DFT results

Experimentally, LiAlO2 (P41212) has a thermal conductivity of 13.5 W/(m K) (300 K, experimental value quoted from Ortiz et al.). We ran PBEsol on α-LiAlO2 in R-3m and found that its lowest zone-centre optic mode frequency (negative when imaginary) is 255.7 cm^-1, its isotropic average of the lattice thermal conductivity tensor at 300 K is 23.90 W m-1 K-1, its 300 K lattice thermal conductivity (LTC) transverse to the c axis is 30.70 W m-1 K-1, its phonon thermal conductivity along the c-axis at 300 K is 10.30 W m-1 K-1 and its directionally averaged lattice thermal conductivity at 300 K without isotope scattering is 24.88 W m-1 K-1.
We ran HSE06 on SrCa5P3At3 in Cm (at 6 GPa) and found that its calculated minimum vertical band gap is 2.441 eV.
We ran HISS on SrSiP2 in I-42d (remark: doubtful) and found that its electron effective mass m* is 0.55 mₑ.
We ran mBJ on LaMnSbO6 in P312 (-3% biaxial strain in the (10-10) plane, other dimensions held) and found that its total magnetic moment per atom is 0.33 μ_B/atom.
As measured, CuS (P63/mmc) has a volume of 16.82 Å³/atom (55 K, diffraction). We ran PBEsol on CuS in Fm-3m and found that its V/N is 13.9 Å³ per atom.
We ran SCAN on MoCuAl4 in I4/mmm (on the lattice of TiCuAl4) and found that its DOS within ~0.2 eV of EF is 0.153 states/eV per atom.
When TiPd7 in Fm-3m ((001) plane strained biaxially by +1.5%) is calculated with PBEsol, the V/N is 14.7 Å³ per atom.
We ran r2SCAN on Ca2CN2Cl2 in C2/m and found that its average of the 3 shortest interatomic distances from the Ca site is 2.465 Å.
We ran HSE06 on HfCuAl in P-6m2 and found that its lowest zone-centre optic mode frequency (negative when imaginary) is 50.45 cm^-1.
We ran PBEsol on Zn3Se2Te in Imm2 and found that its electron effective mass m* is 0.09 mₑ.
We ran LDA on InGa2N2As in P3m1 and found that its DOS within ~0.2 eV of EF is 0.095 states/eV per atom.
We ran HISS on SnGe5N8 in F-43m ((001) plane strained biaxially by -0.8%) and found that its calculated energy gap is 3.96 eV.
We ran r2SCAN on Ti2Nb2Ru in R-3m and found that its V/N is 16.4 Å³ per atom.
We ran MS2 on NbWC in P3m1 and found that its calculated energy gap is 0.00 eV.
We ran PBEsol on AgTlI4 in I-4 (at 3 GPa) and found that its V/N is 33.5 Å³ per atom.
When ZrNi2Si2 in Fmmm is calculated with HISS, the calculated energy gap is 0.00 eV.